First-principles data

formula & space group & system & measured & functional & remark & result \\
\hline
WC-type TaC & P-6m2, No. 187 & - & TaC (Fm-3m): volume = 11.04 Å³/atom (diffraction) & r2SCAN meta-GGA & - & cell volume per atom 11.5 Å³/atom \\
SnSe2 & - & atomically thin sheet & - & r2SCAN meta-GGA & - & E_vac − E_CBM 5.23 eV \\
Na3LiS4 & P3m1, No. 156 & ε_biax = +2% in the (0001) plane, all other strains zero & - & SCAN & - & theoretical lowest direct band-gap energy E_dir 1.713 eV \\
HfTiSi4N8 & Pm, No. 6 & - & - & GGA-PBEsol & doubtful & effective mass of electrons 1.69 m_0 \\